At the PET-OMat-S (machine-learned potential) level, orthorhombic FeCoPtNi (space group Pmmm) shows a V/N of 12 Å^3/atom. In the lab, HInO2 (Pmn21) shows a volume of 9.80 Å³/atom (diffraction). According to SevenNet-l3i5 (machine-learned potential), HInO2 (space group Pa-3) (started as Pa-3) has a V/N of 10 Å^3/atom. At the PET-OMat-S (machine-learned potential) level, trigonal ordered In0.5Al0.5N (space group P3m1) (+1.5% strain applied along the [0001] axis) shows a V/N of 13 Å^3/atom. According to MACE-MPA-0 (machine-learned potential), rhombohedral Cs2FI (space group R-3m) (at 4.5 GPa) has a V/N of 33 Å^3/atom. According to SevenNet-l3i5 (machine-learned potential), tetragonal Sb2TaOsO8 (space group I-4) has a V/N of 13 Å^3/atom. According to rSCAN, Hf2TiNbN4 (space group Pmn21) has a V/N of 11 Å^3/atom. At the PBEsol level, trigonal ordered Zn0.5Hg0.5S (space group P3m1) shows a V/N of 22 Å^3/atom. When unstrained Au2P3 (C2/m) is measured, the volume is 18.77 Å³/atom (diffraction). According to PBEsol, Au2P3 (space group C2/m) (+1.5% uniaxial strain along [001]) has a V/N of 19 Å^3/atom.